Formula  Case  Functional  Remark  Highest Γ-point phonon frequency [1/cm]  measured
β-SiC  -2.4% uniaxial deformation along [001]  GFN1-xTB (tight binding)  without LO-TO splitting  698  unstrained SiC (3C (zinc blende), F-43m): highest zone-centre phonon = 797.5 cm⁻¹ (292 K, FTIR reflectance)